crystal  symmetry  system  expt.  theory  remark  cell volume per atom [Å^3/atom]
cobalt phosphoselenide (CoPSe)  No. 14  external pressure of 3 GPa  -  r2SCAN  -  15
Ni₂GeS₄  No. 227  (001) in-plane biaxial strain of -3%  -  PBEsol  -  16
ordered In₀.₂₅Ga₀.₇₅Sb₀.₅As₀.₅  No. 156  -  -  PBEsol  -  27
titanium vanadium silicide Ti₂VSi₂  No. 127  -  -  PBEsol  -  14
SnC  P63mc  -1.6% uniaxial strain along [11-20]  -  optB88-vdW  -  17
yttrium scandium gallium nitride YSc₂GaN₄  No. 1  P1 ordering, 50% unlike pairs  -  MACE-MPA-0 (machine-learned potential)  -  12
Ta₂Cd intermetallic  No. 139  -  -  PET-OMat-S (machine-learned potential)  -  19
mercury bismuth iodide Hg₃BiI₃  No. 6  -  -  PBEsol  -  39
bcc lanthanum metal  -  external pressure of 2 GPa  La (Fm-3m) at ambient pressure: volume 37.13 Å³/atom (diffraction)  PET-OMat-S (machine-learned potential)  -  34
copper iron selenide CuFe₂Se₄  No. 12  -  -  HSE06  doubtful: the cell isn't fully relaxed  18
Cu₃CS₄  No. 121  +0.5% strain applied along the [001] axis  -  r2SCAN  -  15
strontium gallium phosphide SrGa₂P₂  No. 194  -  -  TM  -  22